First-principles data

Task: estimate the PBE+D3(BJ) result for a sheet of Sb2SeTe2 (two layers, parallel, Se over Te).
Answer: calculated direct gap E<sub>g</sub>,dir 0.416 eV

Task: estimate the PBEsol result for Ga<sub>4</sub>PAsBi<sub>2</sub> (Cm, No. 8).
Answer: ΔH<sub>f</sub> -0.06 eV/atom

Task: estimate the PBE result for HgZnSe<sub>2</sub> (R3m, No. 160).
Answer: ΔH<sub>f</sub> -0.42 eV/atom

Q: What does PBE give for a nanosheet of GeSe<sub>2</sub> (180°-twisted bilayer with Se directly above non-interfacial Se)?
A: The E<sub>vac</sub> − E<sub>F</sub> is 5.52 eV.

Task: estimate the GLLB-SC result for a nanosheet of MoSeTe (parallel-stacked bilayer with Se in the hollow position).
Answer: calculated bandgap energy 0.98 eV

Q: What does MACE-MPA-0 (machine-learned potential) give for CoNiSi<sub>2</sub>Ge<sub>2</sub> (R-3m, No. 166) (SL with (m, n) = (4, 4))?
A: The ΔH<sub>f</sub> is -0.29 eV/atom.

Q: What does LDA give for a nanosheet of MnBi<sub>2</sub>Te<sub>4</sub> (bilayer, one layer rotated by 180°, Te directly above Bi)?
A: The maximum site-projected spin moment is 4.007 μB.

Task: estimate the r2SCAN result for K<sub>2</sub>SnGeSb<sub>2</sub> (P3m1, No. 156) (SL with (m, n) = (2, 2)).
Answer: mean atomic volume 34.5 Å³/atom

Q: What does PBEsol give for Pd2GeSi (Pmn21)?
A: The average DOS within approximately ±0.4 eV of the Fermi level is 0.294 states/eV per atom.

Task: estimate the PBEsol result for TaVNb<sub>2</sub>As<sub>2</sub>P<sub>2</sub> (Pmn2<sub>1</sub>, No. 31) (SL with (m, n) = (2, 2)).
Answer: mass density 8.321 g cm⁻³, nearest-neighbor distance averaged over all atoms 2.472 Å, cell length a 3.366 Å, cell parameter along the b axis 6.617 Å, unit-cell parameter c 11.28 Å and avg. distance from Ta to its 6 NNs 2.556 Å

Q: What does MACE-MPA-0 (machine-learned potential) give for CrNi<sub>3</sub> (Pmmn, No. 59) (remark: not the ground state)?
A: The Debye temperature from elastic constants is 511.6 K.

Task: estimate the PBEsol result for Al2AsP (P3m1) (3 + 3 superlattice).
Answer: mass density 3.056 g cm⁻³, nearest-neighbor distance averaged over all atoms 2.404 Å, cell length a 3.937 Å, unit-cell parameter c 19.41 Å, avg. distance from P to its 4 NNs 2.393 Å and avg. distance from As to its 4 NNs 2.440 Å

Task: estimate the rev-vdW-DF2 result for ZrWN<sub>2</sub> (P-3m1, No. 164) (SL with (m, n) = (1, 1)).
Answer: average DOS within approximately ±0.4 eV of the Fermi level 0.337 states/eV per atom

Q: What does CHGNet 0.3.0+D3(BJ) (machine-learned potential) give for a nanosheet of InGaSSe (2L, θ = 180°, Se-over-hollow registry)?
A: The bilayer binding energy is 0.420 J/m2.

Task: estimate the LDA (VWN) result for Mg<sub>3</sub>O<sub>2</sub>S (P-3m1, No. 164).
Answer: average electron effective mass 0.28 m_0

Measurements on Mo2S3Se (alloy, P63/mmc) find an optical gap of 1.79 eV (1 layer, photoluminescence).
Task: estimate the HSE06@PBE result for Mo<sub>2</sub>S<sub>3</sub>Se (P3m1, No. 156).
Answer: calculated bandgap energy 1.17 eV

Task: estimate the PET-MAD-S 1.6+D3(BJ) (machine-learned potential) result for a nanosheet of GaS (parallel-stacked bilayer with S in the hollow position).
Answer: bilayer binding energy 0.298 J/m2

Q: What does LDA give for Co<sub>3</sub>Ni (Imm2, No. 44) (remark: doubtful: it includes the strain energy of another functional's geometry)?
A: The ΔH<sub>f</sub> is 0.00 eV/atom.

Task: estimate the SCAN result for CdHgZn<sub>2</sub>S<sub>2</sub>Se<sub>2</sub> (P3m1, No. 156) (SL with (m, n) = (1, 1)) (remark: doubtful: it includes the strain energy of another functional's geometry).
Answer: ΔH<sub>f</sub> -0.63 eV/atom

Task: estimate the PET-OMAD-S (machine-learned potential) result for Ti<sub>2</sub>NbVSi<sub>3</sub>Pd (Pmm2, No. 25) (SL with (m, n) = (1, 1)) (remark: doubtful: it relaxed to a cell whose proportions differ from the given one's by over 8%).
Answer: Debye temperature from elastic constants 422.0 K

Q: What does PBEsol give for Sc<sub>2</sub>AlInN<sub>4</sub> (I-4m2, No. 119) (SL with (m, n) = (1, 1))?
A: The average electron effective mass is 0.45 m_0.

Task: estimate the PBEsol result for GaSbAl<sub>2</sub>N<sub>2</sub>As<sub>2</sub> (P3m1, No. 156) (SL with (m, n) = (1, 1)).
Answer: average DOS within approximately ±0.4 eV of the Fermi level 0.139 states/eV per atom

Q: What does PET-OMat-S (machine-learned potential) give for Li<sub>4</sub>GaBSb<sub>2</sub> (R-3m, No. 166) (SL with (m, n) = (1, 1))?
A: The mean atomic volume is 17.3 Å³/atom.

Task: estimate the revPBE+D3(BJ) result for a nanosheet of Bi<sub>2</sub>S<sub>3</sub>.
Answer: conduction band minimum below the vacuum level 5.12 eV

Task: estimate the PET-OMat-S (machine-learned potential) result for CoPdNi<sub>2</sub> (P2/m, No. 10).
Answer: mean atomic volume 12.1 Å³/atom

Q: What does PBEsol give for MgLa2O4 (I4/mmm)?
A: The mean atomic volume is 13.3 Å³/atom.

Q: What does SCAN give for a nanosheet of NbS<sub>2</sub> (bilayer, one layer rotated by 180°, S directly above Nb)?
A: The E<sub>vac</sub> − E<sub>F</sub> is 5.43 eV.

Task: estimate the PBE result for CdSO4 (Cmcm, no. 63).
Answer: calculated bandgap energy 2.85 eV

Q: What does MACE-MPA-0 (machine-learned potential) give for LaYSc<sub>2</sub>O<sub>6</sub> (P-3m1, No. 164) (SL with (m, n) = (1, 1))?
A: The Debye temperature from elastic constants is 493.1 K.

Q: What does MACE-MPA-0 (machine-learned potential) give for LiSbSe<sub>2</sub> (Pmmn, No. 59)?
A: The G<sub>H</sub> is 18.30 GPa, the modulus of elasticity (Hill average) is 45.84 GPa, the polycrystalline Poisson's ratio ν (Hill average) is 0.252, the aggregate compressional wave velocity V<sub>P</sub> is 3.324 km s⁻¹, the transverse sound velocity v<sub>t</sub> of the polycrystalline aggregate is 1.913 km s⁻¹ and the Debye temperature from elastic constants is 219.9 K.

Q: What does WC give for Cd<sub>4</sub>S<sub>2</sub>TeSe (P-4m2, No. 115) (SL with (m, n) = (1, 1))?
A: The hole conductivity effective mass (directional harmonic mean) is 0.148 m_0.

Task: estimate the PET-MAD-S 1.6 (machine-learned potential) result for GaAlAs2 (Cm).
Answer: mean atomic volume 22.9 Å³/atom